PBEsol predicts that ordered BeZn0.5Cd1.5O3 (No. 1) has an atomic volume of 11.6 Å3/atom.
rev-vdW-DF2 gives ordered SnS0.875Se0.125 (No. 42) an atomic volume of 24.5 Å3/atom.
PBEsol gives β-tin Si an atomic volume of 15.0 Å3/atom. As measured, Si (Fd-3m) has a volume of 20.02 Å³/atom (diffraction).
PBE predicts that ordered PbZr0.5Ti0.5O3 (No. 107) ((001) biaxial strain, ε = -1.6%) has an atomic volume of 14.1 Å3/atom.
PBEsol predicts that ordered Si2.5Ge0.5C2 (No. 119) (ε_[001] = +1%, uniaxial) has an atomic volume of 11.9 Å3/atom.
SevenNet-l3i5 (machine-learned potential) predicts that ClMgPV (No. 123) (remark: doubtful: it relaxed to a cell whose proportions differ from the given one's by over 8%) has an atomic volume of 18.9 Å3/atom.
vdW-DF2 gives Ga5P3As2 (R3m) (-0.75% biaxial strain in the (0001) plane) an atomic volume of 23.8 Å3/atom.
MACE-MPA-0 (machine-learned potential) gives O2RuS2Sr2 (No. 139) an atomic volume of 18.3 Å3/atom.
PBEsol+D3 gives MgZnCl4 (C2/m) (-0.8% biaxial strain in the (100) plane) an atomic volume of 20.5 Å3/atom.
PBEsol predicts that BaCa2O9Sn3 (No. 123) has an atomic volume of 13.4 Å3/atom.
rev-vdW-DF2 predicts that Se4SnTi (No. 10) has an atomic volume of 24.2 Å3/atom.
PET-OMAD-S+D3(BJ) (machine-learned potential) predicts that ordered Al0.2Sc0.4In0.4N (No. 160) has an atomic volume of 10.9 Å3/atom.